DFT results

chalcopyrite CuBS2 (+4.5% uniaxial strain along [001], other dimensions held) was studied in PET-MAD-S 1.6+D3(BJ) (machine-learned potential), where its energy relative to the unstrained cell equals 14.61 meV/atom and its uniaxial stress, positive in tension equals 7.199 GPa.

tetragonal scheelite LuNbO4 was studied in HSE06, where its computed band gap equals 5.36 eV.

CsCl2 (I4/mmm) (-1.5% uniaxial strain along [100], other dimensions held) was studied in GGA-PBEsol, where its energy relative to the unstrained cell equals 0.475 meV/atom and its uniaxial stress, positive in tension equals -0.273 GPa.

HfSn2PtS8 (C2/m, no. 12) (+3% biaxial strain in the (100) plane, other dimensions held) was studied in r²SCAN, where its energy relative to the unstrained cell equals 12.06 meV/atom and its mean in-plane stress, positive in tension equals 2.656 GPa.

Within MACE-MPA-0+D3(BJ) (machine-learned potential), Hg2Ga2O5 (R3m) (remark: without LO-TO splitting) is found to have a top optical phonon of 560 cm⁻¹.

rock-salt YN (Fm-3m) (-1.5% uniaxial strain along [001]) was studied in PET-OMAD-S (machine-learned potential), where its lowest optical phonon at the zone centre (negative if imaginary) equals 217.0 cm⁻¹.

As measured, Nb2N (P-31m) has a = 5.267, c = 4.987 Å. As measured, Nb2N (hexagonal close-packed, P63/mmc) has a density of 8.08 g/cm³ (pycnometry). Within r²SCAN, β-Nb2N is found to have a lattice constant a of 5.299 Å, a lattice constant c of 4.984 Å, a density of 8.213 g/cm³, a mean distance to the nearest neighbour of 2.160 Å and a mean distance from Nb to its 3 nearest neighbours of 2.163 Å.

ZrIrAl (P63/mmc, no. 194) was studied in rev-vdW-DF2, where its energy of formation equals -0.73 eV per atom.

Within GGA-PBEsol, Zr2PdP3 (P-4m2, no. 115) is found to have an energy of formation of -1.00 eV per atom.

As measured, unstrained Mo (Im-3m) has a density of 10 g/cm³ (rounded to integer). As measured, unstrained Mo (bcc, Im-3m) has a = 3.15 Å (298 K). Mo (Im-3m, no. 229) (+1.6% biaxial strain in the (111) plane) was studied in r²SCAN, where its lattice constant a equals 3.169 Å, its density equals 10.02 g/cm³, its mean distance to the nearest neighbour equals 2.689 Å, its shortest distance from Mo to its first shell of neighbours equals 2.689 Å, its longest distance from Mo to its first shell of neighbours equals 2.762 Å and its strain normal to the (111) plane equals -1.410 %.

TaZr2 (P6/mmm, no. 191) was studied in SOGGA, where its lowest optical phonon at the zone centre (negative if imaginary) equals 51.74 cm⁻¹.

La2ZrScGe2 (Immm, no. 71) (at 4 GPa) was studied in vdW-DF2, where its density of states within about 0.2 eV of the Fermi level equals 1.315 states/eV per atom.